Compound, Symmetry, Case, Method, Remark, Result, experimental value
rock-salt LiCl, Fm-3m, at 6 GPa, GLLB-SC, doubtful, orientationally averaged effective hole mass (harmonic average) 1.123 mₑ, -
Al4GaN5, R3m, -, DFT-PBEsol, -, aggregate shear-wave velocity VS 5.474 km/s; θD from the mean sound velocity 822.6 K, -
Mo, Im-3m, -, optB86b-vdW, -, average volume per atom 15.6 Å3/atom, volume 15.57 Å³/atom (diffraction)
MgZnFe2F10, C2, -, DFT-PBEsol, not the ground state; doubtful, me* 5.01 mₑ, -